Calculated properties

MnCoZn2 (space group I4/mmm), 9 GPa
functional: DFT (PBEsol)
unit cell dimension a: 3.588 Å
lattice parameter c: 7.202 Å
D_calc: 8.764 g cm⁻³
mean nearest-neighbor separation: 2.537 Å
minimum first-shell coordination distance d_min of Mn: 2.537 Å
longest Mn–X distance (X = first-shell neighbor): 2.542 Å

Co3Ni3Cu2 (space group Pmn21), +0.75% shear strain between [010] and [100]
functional: MACE-MPA-0 (machine-learned potential)
ΔE vs. the undeformed cell: 0.128 meV per atom
shear stress τ: 0.492 GPa

ordered In0.2Al0.8N (space group Imm2)
functional: DFT (PBEsol)
polycrystalline shear wave velocity: 4.882 km/s
θD^el: 719.9 K

Gd2CuO4 (space group I4/mmm), -1.6% uniaxial strain along [100]
functional: DFT (PBEsol)
volume per atom: 12.5 Å³ per atom
experimental value: unstrained Gd2CuO4 (I4/mmm): volume = 12.85 Å³/atom (diffraction)

CrNiAl2 (space group P4/mmm)
functional: SCAN
density of states N(E) averaged over approximately EF ± 0.2 eV: 0.411 states/eV per atom
mean Fermi velocity ⟨vF⟩: 4.633 10⁵ m/s
DOS spin polarization near EF: -25.03 %
maximum local spin moment: 2.530 μB

HgP2 (space group R3m)
functional: rev-vdW-DF2
compression modulus: 31 GPa

Ni2PtCu4Al3 (space group P3m1), at 16 GPa
functional: SG4
density of states N(E) averaged over approximately EF ± 0.2 eV: 0.373 states/eV per atom

LaNiAl (space group P-62m), (0001) in-plane biaxial strain of +1.6%
functional: r2SCAN meta-GGA
volume per atom: 20.3 Å³ per atom